1. SnGe3 in Cm: HSE06 average volume per atom 25.8 Å³ per atom
2. tetragonal BiSeO in I4/mmm, tetragonal, at 4 GPa: PBEsol average volume per atom 19.3 Å³ per atom
3. zinc-blende ZnS, +1% biaxial strain in the (110) plane: PET-MAD-S 1.6 (machine-learned potential) average volume per atom 19.8 Å³ per atom; vs lab value: unstrained ZnS (F-43m): volume = 20.51 Å³/atom (diffraction)
4. Mn3Ni in Pm-3m: rMS-RPBEl (remark: doubtful) average volume per atom 10.4 Å³ per atom
5. BaMgCu2 in R-3m: r²SCAN average volume per atom 24.8 Å³ per atom
6. trigonal Zr3SeTe5 in P3m1, trigonal, +1.6% biaxial strain in the (0001) plane: r2SCAN+D3(BJ) average volume per atom 30.7 Å³ per atom
7. trigonal PdK2F6 in P-3m1, trigonal: vdW-DF2 average volume per atom 15.5 Å³ per atom; vs lab value: volume = 14.68 Å³/atom (diffraction)
8. trigonal In6NP2As3 in P3m1, trigonal: PET-OMat-S (machine-learned potential) average volume per atom 26.2 Å³ per atom
9. rhombohedral PbGa2Br6 in R3, rhombohedral: HSE06+D3 average volume per atom 35.7 Å³ per atom
10. MgPd2Sn in Fm-3m: PET-MAD-S 1.6 (machine-learned potential) average volume per atom 16.8 Å³ per atom
11. N in P42/mnm: PET-OMat-S+D3(BJ) (machine-learned potential) average volume per atom 20.7 Å³ per atom
12. cubic BiCdLi in F-43m, cubic: PET-OMAD-S (machine-learned potential) average volume per atom 26.1 Å³ per atom